Q: What does PBEsol give for the Li-Ag-Cu-Bi compound Li4AgCuBi2 [R3m]?
A: The unit cell dimension a is 4.655 angstrom and the c lattice constant is 22.79 angstrom.

Task: estimate the PBE result for the iridium tungsten oxide IrWO5 [Amm2].
Answer: unit cell dimension a 3.790 angstrom, b-axis length 3.947 angstrom and c lattice constant 12.45 angstrom

Q: What does r2SCAN give for a B_C center (next to 4 V and 2 W) in tungsten vanadium carbide WVC2 [Pmm2] (with 25% boron)?
A: The unit cell dimension a is 2.805 angstrom, the b-axis length is 2.888 angstrom, the c lattice constant is 5.003 angstrom, the ⟨d⟩ from the doped site to its 6 NNs is 2.182 angstrom and the change in average atomic volume is 2.491 %.

Q: What does PBEsol give for a S_N center (next to 3 Ge) in ordered Ge2.5Si0.5N4 [I-4] (with 12.5% sulfur)?
A: The unit cell dimension a is 7.059 angstrom, the c lattice constant is 6.773 angstrom, the ⟨d⟩ from the doped site to its 3 NNs is 2.226 angstrom and the change in average atomic volume is 9.462 %.

Task: estimate the PBE result for Ga2AlAs2Sb [P3m1].
Answer: unit cell dimension a 4.179 angstrom, c lattice constant 10.23 angstrom, ρ 4.701 g cm⁻³, mean nearest-neighbour distance 2.522 angstrom and minimum interatomic distance 2.488 angstrom

Q: What does PBE give for the platinum nickel silicide PtNi3Si4 [Pmc21]?
A: The unit cell dimension a is 3.414 angstrom, the b-axis length is 11.53 angstrom and the c lattice constant is 5.304 angstrom.

Task: estimate the PBEsol result for a Mo_Mn center in samarium manganese silicide SmMn2Si2 [I4/mmm] (doped with 25% molybdenum, biaxially strained by -3% in the ordered crystal's own (001) plane).
Answer: unit cell dimension a 3.762 angstrom, c lattice constant 10.97 angstrom, ⟨d⟩ from the doped site to its 4 NNs 2.460 angstrom and change in average atomic volume 2.567 %

Task: estimate the PBE result for ordered Ge0.25Si0.75 [R-3m].
Answer: unit cell dimension a 3.921 angstrom and c lattice constant 38.38 angstrom

Task: estimate the r2SCAN result for a Se_Te center in a sheet of copper monotelluride (substituted fraction x = 1/16) (remark: doubtful: the cells may differ in a second way, such as a distortion that only some of them made, so their differences needn't come from the stated change).
Answer: unit cell dimension a 3.322 angstrom, b-axis length 3.958 angstrom, vertical height h between the lowest and highest atoms 3.850 angstrom, ⟨d⟩ from the doped site to its 4 NNs 2.423 angstrom and relative variation of the area per atom 1.165 %

Task: estimate the PBEsol result for As substituting for N (site 4 of 6) in In3GaAl2N6 [P3m1] (1 in 18).
Answer: unit cell dimension a 3.366 angstrom, c lattice constant 16.55 angstrom, ⟨d⟩ from the doped site to its 4 NNs 2.424 angstrom and change in average atomic volume 3.816 %

Q: What does PBE+D3(BJ) give for ordered MoS0.75Se0.5Te0.75 [Cm]?
A: The unit cell dimension a is 26.51 angstrom, the b-axis length is 3.308 angstrom, the c lattice constant is 5.679 angstrom, the ρ is 6.886 g cm⁻³, the mean nearest-neighbour distance is 2.497 angstrom and the conventional-cell β is 98.78 °.

Task: estimate the r2SCAN result for the sodium zinc oxide Na2Zn2O3 [P21/c].
Answer: unit cell dimension a 5.796 angstrom, b-axis length 5.868 angstrom and c lattice constant 5.937 angstrom

Task: estimate the r2SCAN result for chalcopyrite AgInSe2 [I-42d].
Answer: unit cell dimension a 6.151 angstrom and c lattice constant 11.87 angstrom
When it is measured, a = 6.102, c = 11.69 Å (chalcopyrite, 298 K).

Task: estimate the PBEsol result for the Au-Cu-Sn compound AuCu2Sn [Cmcm].
Answer: unit cell dimension a 5.834 angstrom, b-axis length 9.624 angstrom, c lattice constant 4.409 angstrom, ρ 11.88 g cm⁻³, mean nearest-neighbour distance 2.685 angstrom and minimum interatomic distance 2.648 angstrom

Q: What does PBE give for a Sn_Ga center (site 4 of 4) in ordered GaP0.25As0.75 [R3m] (biaxially strained by -0.5% in the (0001) plane ({111} in cubic notation), substituted fraction 1/16)?
A: The unit cell dimension a is 4.001 angstrom, the c lattice constant is 39.98 angstrom, the ⟨d⟩ from the doped site to its 4 NNs is 2.601 angstrom and the change in average atomic volume is 1.383 %.

Q: What does PBEsol give for anatase titanium dioxide (at a (001) biaxial strain of +0.75%)?
A: The unit cell dimension a is 3.801 angstrom and the c lattice constant is 9.479 angstrom.
Experiment gives unstrained TiO2 (I41/amd) a = 3.872, c = 9.616 Å (diffraction).